DFT results

crystal & space group & case & experiment & method & volume [Å³ per atom] \\
\hline
α-Sn & - & -1% (111) biaxial strain & unstrained Sn (Fd-3m): volume = 34.19 Å³/atom (diffraction) & r²SCAN & 34.9 \\
RbYTe$_{2}$ & No. 166 & - & - & PET-OMat-S (machine-learned potential) & 38.0 \\
ordered AgCl$_{0.75}$Br$_{0.25}$ & No. 121 & +0.75% [001] uniaxial strain & - & GFN1-xTB (tight binding) & 28.7 \\
double perovskite Ba$_{2}$ScNbO$_{6}$ & No. 225 & - & - & PET-OMat-S (machine-learned potential) & 14.5 \\